First-principles data

ScNbNi4Al2 (space group P-6m2) | hybrid DFT (HSE06) | compression modulus 154 GPa
monoclinic Sc₄AsTe₄ (space group C2/m, #12) | PET-OMAD-S (machine-learned potential) | compression modulus 51 GPa
hexagonal NaKRbSb (space group P6̄m2, #187) | PET-MAD-S 1.6+D3(BJ) (machine-learned potential) | compression modulus 14 GPa
orthorhombic Ni₂Sc₂Ge₃ (space group Cmcm, #63) | PET-OMat-S (machine-learned potential) | compression modulus 115 GPa
hexagonal GaTi₄C₂O (space group P6̄m2, #187) | MACE-MPA-0 (machine-learned potential) | compression modulus 152 GPa
orthorhombic SnLi₃Sr₄ (space group Pmm2, #25) | PET-OMat-S (machine-learned potential) | compression modulus 16 GPa
NbMnPd6 (space group P4/mmm), at 10 GPa | HSE12 | compression modulus 228 GPa
orthorhombic RuF₂Cl₂ (space group Cmmm, #65), at the lattice parameters of RuF₂Br₂ | r2SCAN+rVV10 | compression modulus 10 GPa
tetragonal In₂Pd (space group I4/mcm, #140) | MACE-MPA-0 (machine-learned potential) | compression modulus 67 GPa
Sc2FeAl4Si2 (space group I4/mmm) | DFT-PBEsol | compression modulus 106 GPa
AgCuHgGeS4 (space group Ama2) | PET-OMat-S (machine-learned potential) | compression modulus 53 GPa
tetragonal Rh₅Cr (space group P4/mmm, #123) | PET-OMat-S (machine-learned potential) | compression modulus 238 GPa
Cr4Zn2CN (space group P-3m1) | DFT-PBEsol | compression modulus 192 GPa
hexagonal Fe₃Se₄ (space group P6₃/m, #176) | PET-OMat-S (machine-learned potential) | compression modulus 37 GPa
BaZnCdGa2 (space group Imm2), on the lattice of BaZnInGa2 | DFT-PBEsol | compression modulus 48 GPa
AgInTe2 (space group Amm2) | SevenNet-l3i5 (machine-learned potential) | compression modulus 34 GPa [expt.: AgInTe2 (I-42d): bulk modulus 34.01 GPa (powder)]
Co2CuIn2 (space group I4/mmm) | PET-OMat-S (machine-learned potential) | compression modulus 102 GPa
AgHg2GaS4 (space group I-42m) | DFT (r2SCAN) | compression modulus 63 GPa
orthorhombic NiPt₄Ag₅ (space group Pmmm, #47) | DFT (LDA) | compression modulus 205 GPa
trigonal Au₂Rh₇ (space group P3̄1m, #162) | SevenNet-l3i5 (machine-learned potential) | compression modulus 217 GPa
Ca2ZnGe (space group Fm-3m) | DFT (r2SCAN) | compression modulus 43 GPa
monoclinic B₅P₃As₂ (space group C2, #5) | GFN1-xTB (tight binding) | compression modulus 158 GPa
monoclinic CsO₂I (space group C2/c, #15) | DFT (r2SCAN) | compression modulus 18 GPa
monoclinic MnRbSe₂ (space group C2/c, #15) | SevenNet-0 (machine-learned potential) | compression modulus 10 GPa